Computed values

When BiFeB2O6 (R-3) is calculated with PBEsol+SOC (remark: not the ground state), the electron effective mass m* is 1.85 mₑ. We ran PET-OMat-S (machine-learned potential) on V3Ni2 intermetallic (I4/mmm) and found that its single-crystal elastic constant C11 is 318.0 GPa, its single-crystal elastic constant C12 is 125.8 GPa, its single-crystal elastic constant C13 is 135.8 GPa, its single-crystal elastic constant C33 is 301.8 GPa and its single-crystal elastic constant C44 is 82.72 GPa. We ran GFN1-xTB (tight binding) on SnSi5C6 (P-4m2) and found that its polycrystalline shear wave velocity is 5.570 km s⁻¹ and its θD^el is 812.7 K. When FeCu4S4 (iron copper sulfide) (I-42m) (+2% [001] uniaxial strain) is calculated with r2SCAN, the atomic volume is 16.7 A^3/atom. When NaLi2BrI2 (I4/mmm) is calculated with HSE06, the calculated energy gap is 5.02 eV. We ran r2SCAN on NbPdGa intermetallic (I4mm) and found that its formation energy per atom is -0.48 eV/atom. When TaNbAs2 (Imm2) is calculated with r2SCAN, the VRH shear modulus G is 98.76 GPa, the Hill Young's modulus EH is 250.4 GPa, the ν (Hill average) is 0.268, the polycrystalline longitudinal sound velocity is 5.564 km s⁻¹, the polycrystalline shear wave velocity is 3.133 km s⁻¹ and the θD^el is 399.9 K. We ran r2SCAN+SOC on TiGaSi (titanium gallium silicide) (Cmcm) ((001)-plane biaxial strain: +2.4%) and found that its atomic volume is 15.4 A^3/atom. We ran rVV10 on SnGe3Se4 (Cm) and found that its direction-averaged hole mass mh (harmonic mean) is 0.678 mₑ, its VRH shear modulus G is 5.88 GPa, its Hill Young's modulus EH is 15.88 GPa, its Γ-point frequency of the computational cell's topmost phonon branch is 226.0 cm-1, its ΔE_mix vs. I4/m GeSe and I4/m SnSe is 3.697 meV/atom and its ν (Hill average) is 0.351. When AgTaWMo intermetallic (Cmm2) is calculated with EAM (force field), the min. optical phonon freq. at Γ (imag. as negative) is 52.57 cm-1. We ran r2SCAN on dolomite-type SrMgC2O6 ((0001)-plane biaxial strain: +2%) and found that its static dielectric constant ε0 is 9.1. When MnCuAl intermetallic (P4/nmm) is calculated with PBEsol, the atomic volume is 11.7 A^3/atom. When C40 niobium disilicide (P6422) is calculated with revTPSS, the average DOS within approximately ±0.2 eV of the Fermi level is 0.374 states/eV per atom. When GaAl3P3Sb (Cm) (at a pressure of 1 GPa) is calculated with r2SCAN, the min. optical phonon freq. at Γ (imag. as negative) is 65.12 cm-1. When LuCo2 intermetallic (I41/amd) is calculated with HSE06, the calculated energy gap is 0.00 eV. In the lab, LuCo2 (Fd-3m) shows a band gap of 0 eV (a metal, no gap). We ran PBEsol on InB3P4 (Cm) and found that its min. optical phonon freq. at Γ (imag. as negative) is 57.27 cm-1. We ran GW (G₀W₀@r2SCAN) on elpasolite CLYB and found that its calculated direct gap Eg,dir is 6.845 eV. In experiments on it, the band gap is 5.7 eV. When AuIrO2 (gold iridium oxide) (P63/mmc) is calculated with PBEsol, the min. optical phonon freq. at Γ (imag. as negative) is 34.62 cm-1. When Rb2Na2ZrS3Se (P1) (on the lattice of Cs2Na2ZrS3Se) is calculated with PBEsol, the min. optical phonon freq. at Γ (imag. as negative) is 35.74 cm-1, the average high-frequency dielectric constant is 3.069 and the polarization-averaged long-wavelength refractive index is 1.752. When GaAl5SbAs5 (P3m1) (-3% biaxial strain in the (0001) plane) is calculated with GFN1-xTB (tight binding), the min. optical phonon freq. at Γ (imag. as negative) is -43.87 cm-1. We ran LDA on V2Ir3 (Immm) (at 12 GPa) and found that its average DOS within approximately ±0.2 eV of the Fermi level is 0.954 states/eV per atom. We ran SevenNet-0 (machine-learned potential) on Na2BiInTe4 (P2/m) and found that its compression modulus is 26 GPa. We ran PBEsol on Sr2CaBN3 (P4/mmm) (remark: doubtful) and found that its direction-averaged hole mass mh (harmonic mean) is 0.620 mₑ. We ran PET-OMAD-S (machine-learned potential) on AgSc2AsSe2 (I-4m2) and found that its atomic volume is 26.8 A^3/atom. When B1 barium telluride ((001)-plane biaxial strain: -0.75%) is calculated with HSE06, the calculated energy gap is 2.32 eV. When wurtzite Si0.5Ge0.5 (P63mc) ((0001)-plane biaxial strain: +2.4%) is calculated with r2SCAN, the unit-cell parameter a is 3.997 Å, the unit-cell edge length c is 6.418 Å, the density is 3.767 g/cm3, the average nearest-neighbor distance ⟨dNN⟩ is 2.422 Å, the shortest Ge–X distance (X in the first shell) is 2.422 Å and the longest Ge–neighbour distance in the first coordination sphere is 2.438 Å. When SrO3 (strontium oxide) (Aea2) is calculated with LDA (remark: doubtful: it relaxed to a cell whose proportions differ from the given one's by over 8%), the formation energy per atom is -1.75 eV/atom. When Na2BiOF5 (I4mm) is calculated with HSE06, the density is 3.740 g/cm3, the average nearest-neighbor distance ⟨dNN⟩ is 2.104 Å, the unit-cell parameter a is 5.755 Å, the unit-cell edge length c is 9.814 Å and the average of the 12 shortest interatomic distances from the Na site is 3.048 Å. We ran MACE-MPA-0 (machine-learned potential) on IrSn2 (Fm-3m) and found that its atomic volume is 21.8 A^3/atom. In the lab, it shows a volume of 21.22 Å³/atom (diffraction). When TaSi3C4 (P3m1) is calculated with MACE-MPA-0 (machine-learned potential) (remark: without LO-TO splitting), the highest-frequency Γ mode without LO–TO splitting is 798 cm-1. We ran PET-OMat-S (machine-learned potential) on Ag2B (silver boride) (Pnnm) and found that its VRH shear modulus G is 15.96 GPa, its Hill Young's modulus EH is 45.45 GPa, its ν (Hill average) is 0.424, its polycrystalline longitudinal sound velocity is 3.886 km s⁻¹, its polycrystalline shear wave velocity is 1.414 km s⁻¹ and its θD^el is 190.9 K. When ordered Mg0.75Cd0.25O (P3m1) is calculated with SevenNet-l3i5+D3(BJ) (machine-learned potential), the formation energy per atom is -2.23 eV/atom.